## InIrS (Pmn21)
r²SCAN results
shear modulus: 69 GPa
Young modulus: 175 GPa

## BAsO$_{3}$ (Cc, No. 9)
r²SCAN results
shear modulus: 11 GPa
Young modulus: 27 GPa

## fcc Nd (Fm-3m), no spin
GGA-PBE results
shear modulus: 20 GPa
Young modulus: 50 GPa
observed: Nd (4-layer polytype, P63/mmc): shear modulus 16.3 GPa (single crystal, Hill average of measured single-crystal constants); Nd (P63/mmc): Young's modulus 37.9 GPa (low reliability)

## SrMg$_{2}$FeH$_{8}$ (P$\bar{3}$m1, No. 164), no spin
r²SCAN results
shear modulus: 48.3 GPa
Young modulus: 113 GPa

## CsCl-type ScCd
r²SCAN results
shear modulus: 36.7 GPa
Young modulus: 94 GPa

## Mg$_{4}$V$_{4}$B$_{6}$O$_{5}$ (R$\bar{3}$m, No. 166)
GGA-PBE results
shear modulus: 134 GPa
Young modulus: 330 GPa

## V$_{5}$Ga$_{4}$ (P6$_{3}$/mcm, No. 193)
GGA-PBE results
shear modulus: 92 GPa
Young modulus: 230 GPa

## EuPdH$_{2}$ (P4/mmm, No. 123)
r²SCAN results
shear modulus: 33 GPa
Young modulus: 87 GPa

## Gd2CBr (P63/mmc)
r²SCAN results
shear modulus: 46.1 GPa
Young modulus: 114 GPa

## BeCo$_{2}$O$_{4}$ (Pnma, No. 62)
r2SCAN+U results
shear modulus: 155 GPa
Young modulus: 386 GPa

## CsInBiSb (Pc, No. 7)
r2SCAN+rVV10 results
shear modulus: 8 GPa
Young modulus: 21 GPa

## BaSrMo2O6 (P4/mmm), no spin
r²SCAN results
shear modulus: 91.5 GPa
Young modulus: 238 GPa

## HfNiAs (Pnma)
r²SCAN results
shear modulus: 74 GPa
Young modulus: 194 GPa

## SrAcTi$_{2}$O$_{6}$ (Fm$\bar{3}$m, No. 225)
r2SCAN+U results
shear modulus: 100 GPa
Young modulus: 255 GPa

## TiAg$_{2}$Au (P4/nmm, No. 129)
r²SCAN results
shear modulus: 38 GPa
Young modulus: 103 GPa

## delafossite CuFeO2 (R-3m)
r2SCAN+U results
shear modulus: 53 GPa
Young modulus: 142 GPa

## Ir$_{2}$SbAsTe$_{2}$ (P2$_{1}$, No. 4)
r²SCAN results
shear modulus: 92 GPa
Young modulus: 227 GPa

## Pt3Al2 (Pnma)
GGA-PBE results
shear modulus: 72 GPa
Young modulus: 192 GPa

## Na2Ga3H11 (Pm)
r²SCAN results
shear modulus: 5.4 GPa
Young modulus: 13 GPa

## Cs$_{2}$Cu$_{2}$TiSe$_{4}$ (P4$_{2}$/mcm, No. 132)
r2SCAN+rVV10 results
shear modulus: 21.3 GPa
Young modulus: 53 GPa

## Ti5CrSi4 (P4/m), no spin
r²SCAN results
shear modulus: 110 GPa
Young modulus: 270 GPa

## Y$_{2}$Mg$_{2}$Ru (I4/mmm, No. 139)
GGA-PBE results
shear modulus: 28 GPa
Young modulus: 72 GPa

## LiRh$_{6}$P$_{4}$ (P$\bar{6}$m2, No. 187)
r²SCAN results
shear modulus: 67 GPa
Young modulus: 182 GPa

## NaPd$_{2}$AlO$_{6}$ (C2/m, No. 12)
r2SCAN+rVV10 results
shear modulus: 43.8 GPa
Young modulus: 109 GPa